Compound, Space group, System, experiment, Theory, Remark, Result
Ga6Sn2GeSe9, "P31m, no. 157", -, -, HSE06 hybrid DFT, -, calculated energy gap 1.44 eV
PbSn3Se4, "P2_1/m, no. 11", temperature: 300, -, Boltzmann equation in r2SCAN+rVV10, -, "average κ_L at 300 K (BTE, r2SCAN) 1.15 W m-1 K-1; lattice thermal conductivity along the least conductive direction at 300 K (BTE, r2SCAN) 0.68 W m-1 K-1; max/min LTC anisotropy at 300 K (DFT-r2SCAN + BTE) 2.62; average frequency-normalised phonon linewidth at 300 K (Boltzmann transport, r2SCAN) 2.16 %; fraction of the phonon thermal conductivity carried by interband tunneling at 300 K (r2SCAN BTE) 11.66 %"
BiInO3, "R3c, no. 161", "temperature: 300, mass of: In, mass: 88.9", -, "Boltzmann equation in r2SCAN, with In's mass set to 88.9", -, "average lattice thermal conductivity at 300 K (BTE, r2SCAN) with the atomic mass of one element changed 3.96 W m-1 K-1; maximum directional κ_L at 300 K from the r2SCAN phonon Boltzmann transport equation with one element's mass modified 4.12 W m-1 K-1; lattice thermal conductivity along the least conductive direction at 300 K (BTE, r2SCAN, one element's atomic mass modified) 3.88 W m-1 K-1; κ_L,max/κ_L,min at 300 K (r²SCAN, BTE, mass of one element modified) 1.06; direction-averaged κ_L at 300 K without isotope scattering (r2SCAN phonon BTE, modified atomic mass for one element) 3.96 W m-1 K-1; mean fractional linewidth ⟨Γ/ω⟩ at T = 300 K from the phonon BTE (r2SCAN, one element assigned a different mass) 4.43 %"
MgBe3Te4, P21, -, -, r2SCAN+rVV10, -, enthalpy of formation -0.56 eV per atom
K2Li2Ba4Ag4Po3Te9, "Pmm2, no. 25", "wavelength: 633, thickness: 10", -, r2SCAN+rVV10, -, lowest plasma energy E_p over electric-field directions 0.04 eV; intermediate principal plasma energy normalized to the largest 0.99; width of the transparency window above the lowest plasmon 0.36 eV; reflectivity at 633 nm 51 %; plasmonic quality factor −ε_1/ε_2 at 633 nm 0.00; color coordinate L* 51
SmNiZn2, "Cmcm, no. 63", -, -, r2SCAN meta-GGA, -, mean atomic volume 17.2 Å3/atom
GeSbSe, P-3m1, -, -, r2SCAN+rVV10, -, crystal density 5.44 g cm⁻³; energy relative to competing phases 63 meV per atom; cohesive energy of the solid 3.27 eV per atom; DOS at E_F 0.03 per eV per atom
Zr6ON4H2, "R-3m, no. 166", -, -, r2SCAN meta-GGA, -, crystal density 6.99 g cm⁻³; energy relative to competing phases 66 meV per atom; cohesive energy of the solid 6.41 eV per atom; DOS at E_F 0.31 per eV per atom
NaTa3Ir3CuSn2Sb2, "R3m, no. 160", (10-17) surface, -, r2SCAN meta-GGA, may be polar, γ_surf 1.74 J/m2
ordered In0.75Al0.25P, "I-42m, no. 121", -, -, r2SCAN meta-GGA, -, bulk modulus B_0 74 GPa
beta-AgGaO2, -, -, -, r2SCAN meta-GGA, -, net magnetization 0.00 μ_B/atom
Mn2HF3, P42/m, -, -, r2SCAN meta-GGA, -, mean atomic volume 12.1 Å3/atom
HfTeSe, P3m1, -, -, r2SCAN meta-GGA, -, crystal density 7.21 g cm⁻³; energy relative to competing phases 9 meV per atom
3R-CuGaO2, -, -, density = 6.034 g/cm³ (X-ray), r2SCAN meta-GGA, -, crystal density 6.30 g cm⁻³; energy relative to competing phases -12 meV per atom; cohesive energy of the solid 4.61 eV per atom
ZnTeSe2, "I-43m, no. 217", -, -, r2SCAN meta-GGA, -, modulus of rigidity 6 GPa; modulus of elasticity 16 GPa
Si, "P4_2/ncm, no. 138", -, -, r2SCAN meta-GGA, -, enthalpy of formation 0.06 eV per atom
K2ZnSiS4, C2/c, temperature: 300, -, r2SCAN meta-GGA, -, c-axis lattice thermal conductivity at 300 K from the Boltzmann transport equation with r2SCAN 0.44 W m-1 K-1
Ni4SiP6S, R3, -, -, r2SCAN meta-GGA, -, crystal density 4.91 g cm⁻³; cohesive energy of the solid 4.32 eV per atom; DOS at E_F 0.02 per eV per atom
PtIn2Se4, "I4/m, no. 87", -, -, r2SCAN+rVV10, -, modulus of rigidity 20 GPa; modulus of elasticity 50 GPa
NiPtS2, "P4_2/m, no. 84", "(352) surface, non-spin-polarized", -, r2SCAN meta-GGA, -, γ_surf 1.01 J/m2
SbS2, "Fd-3m, no. 227", -, -, r2SCAN+rVV10, -, enthalpy of formation -0.15 eV per atom
PdSi3P4, "I-42m, no. 121", "wavelength: 630, thickness: 600, diameter: 10, bias: 0.5, gap: HSE06, bands: semilocal", -, AMSET (on r2SCAN's bands), -, electron mobility (μ_e) in the PD 225.6 cm2/V·s; μ_p in the photodiode 128.1 cm2/V·s
Ba3Pb3TiNb4O18, "R3m, no. 160", -, -, HSE06 hybrid DFT, -, calculated smallest direct gap 3.77 eV; calculated electronic band gap E_g with SOC included 3.70 eV; crystal density 7.31 g cm⁻³; energy relative to competing phases 26 meV per atom
GaSi2Se, "P3m1, no. 156", -, -, r2SCAN+rVV10, -, enthalpy of formation -0.34 eV per atom
MnFeSi2, "P2_1, no. 4", -, -, r2SCAN meta-GGA, -, enthalpy of formation -0.30 eV per atom
AgIn5Te8, "P-42m, no. 111", -, "thermal conductivity = 1.08 W/(m K) (polycrystal, 295 K, laser flash)", Boltzmann equation in r2SCAN+rVV10, -, "fraction of the phonon thermal conductivity carried by interband tunneling at 300 K (r2SCAN BTE) 4.59 %; max/min LTC anisotropy at 300 K (DFT-r2SCAN + BTE) 2.06; lattice thermal conductivity along the least conductive direction at 300 K (BTE, r2SCAN) 1.06 W m-1 K-1; average frequency-normalised phonon linewidth at 300 K (Boltzmann transport, r2SCAN) 1.69 %; average κ_L at 300 K (BTE, r2SCAN) 1.81 W m-1 K-1"
MnTe5, "Cmmm, no. 65", -, -, r2SCAN+rVV10, -, net magnetization 0.00 μ_B/atom
Ac4AsS3, "Cmmm, no. 65", -, -, "r2SCAN, from the optical spectrum", -, plasma frequency of the Drude term 4.48 eV
BaSrAuSb, "P4/nmm, no. 129", "temperature: 300, bands: hse06, carriers: holes, doping: 19", -, "strained cells' levels (r2SCAN, without spin-orbit coupling)", -, deformation potential constant for holes 1.0 eV
Ti2O3, "R-3c, no. 167", -, "linear thermal expansion coefficient = -5.8 10⁻⁶/K (along a, 283 to 333 K), Grüneisen parameter = 1.13", "a learned potential, quasi-harmonic to first order, on a structure that the potential relaxed and DFT didn't", -, "orientationally averaged coefficient of linear thermal expansion α at 300 K from a machine-learned interatomic potential 5.1 ppm/K; MLIP-predicted mean CLTE, 300 K to 1000 K 6.5 ppm/K; average Grüneisen parameter at 300 K from a machine-learning potential 1.10; thermal pressure coefficient at 300 K from a machine-learning potential 3.28 MPa/K; α_a(300 K) from a machine-learned interatomic potential 1.4 ppm/K; MLIP-predicted axial thermal expansion coefficient α_b at 300 K 1.4 ppm/K"
ZnGaAl2, "P4/mmm, no. 123", (111) surface, -, r2SCAN+rVV10, -, γ_surf 0.86 J/m2
Bi2O3, "Pa-3, no. 205", -, -, r2SCAN meta-GGA, -, ε_∞ 5.22; frequency of the lowest-lying optical mode 25 cm^-1; frequency of the highest optical mode at the Γ point (LO–TO splitting included) 658 cm^-1; spectral width with ε′ < 0 between 30 and 330 cm⁻¹ 106 cm^-1; wavenumber of the lowest infrared-active vibration 44 cm^-1